Computed values

Sc4Se5 [I4/m] by r2SCAN meta-GGA → computed band gap 0.00 eV
Sr4Bi2O [I4/mmm] by HSE06 with spin-orbit coupling → computed band gap 0.89 eV
Ti6PdZn [Pm-3] by r2SCAN+rVV10 → computed band gap 0.00 eV
MgSi4C4O [R3m] by HSEsol → computed band gap 3.05 eV
Gd3Ga5O12 garnet by r2SCAN meta-GGA → computed band gap 4.05 eV; vs experiment: band gap 5.66 eV (single crystal, spectroscopic ellipsometry and transmittance)
Ti4Sn15IrO39F [P1] by r2SCANh → computed band gap 1.68 eV
Cs2PbSnTe4 [P-1] by HSE06 hybrid DFT → computed band gap 1.75 eV
BiSbSe3 [R3m] by HSE06 with spin-orbit coupling → computed band gap 0.15 eV
Sr13YCu27PdO28 [P1] by B3LYP → computed band gap 2.79 eV
tetragonal zirconia by PBE0 → computed band gap 6.50 eV; vs experiment: band gap 5.8 eV (tetragonal)
Sr2TaN3 [C2/c] by HSE06 hybrid DFT → computed band gap 3.52 eV
Sr2TeBr2 [P-3m1] by HSE06 hybrid DFT → computed band gap 3.75 eV
CuGaAl2Si2O10 [Pca21] by HSE06 hybrid DFT → computed band gap 2.53 eV
BaSiN2 [Cmce] by r2SCAN+rVV10 → computed band gap 3.40 eV; vs experiment: optical gap 4.1 eV (roughly, at an unstated temperature)
Rb4Nb9O16 [Fmm2] by r2SCAN meta-GGA → computed band gap 0.00 eV
Li2HfGeO5 [P4/nmm] by DD-RSH-CAM with spin-orbit coupling → computed band gap 7.90 eV
(NH4)2Cd(NH3)2(C2O4)Cl2 [P-1] by HSE06 hybrid DFT → computed band gap 4.99 eV
Sr5Hf2N6 [C2/m] by HSE06 hybrid DFT → computed band gap 2.21 eV
AgUO2(BO3) [Pbcm] by HSE06 hybrid DFT → computed band gap 3.16 eV
TlNb3O8 [C2/m] by r2SCAN+rVV10 → computed band gap 2.59 eV
ScRhTe [P63mc] by HSE06 hybrid DFT → computed band gap 0.00 eV
RaGe2O5 [P-1] by HSE06 hybrid DFT → computed band gap 4.58 eV
BaSc3Os2Ge [P4/nmm] by r2SCAN meta-GGA → computed band gap 0.00 eV
Ac3O3(BO3) [Cmc2_1] by HSE06 hybrid DFT → computed band gap 3.84 eV
cubic strontium fluoride by DD-RSH-CAM with spin-orbit coupling → computed band gap 13.04 eV
Zn5Te4S [Imm2] by r2SCAN+rVV10 → computed band gap 1.47 eV
CuInSi2O6 [C2/c] by HSE06 hybrid DFT → computed band gap 2.31 eV
RuIr8(NH3)2(AsS)8(S2) [P2_1/c] by rev-vdW-DF2 → computed band gap 0.68 eV
Sr2InAlO5 [Ima2] by r2SCAN meta-GGA → computed band gap 2.54 eV
Ba2HfSe4 [P4_2/ncm] by HSE06 hybrid DFT → computed band gap 1.38 eV
Pb4Sn11MoTe16 [I4/mmm] by HSE06 hybrid DFT → computed band gap 0.00 eV
HgSi2O4 [R-3m] by HSE06 hybrid DFT → computed band gap 3.03 eV